Sr3Ge2N2 (P21/m): calculated and measured properties

Volume. Measurements give 22.34 Å³/atom (diffraction). Calculations give 21.69 Å³/atom with PBEsol, 22.34 Å³/atom with r²SCAN, 22.04 Å³/atom with r²SCAN+rVV10 and 22.69 Å³/atom with PBE.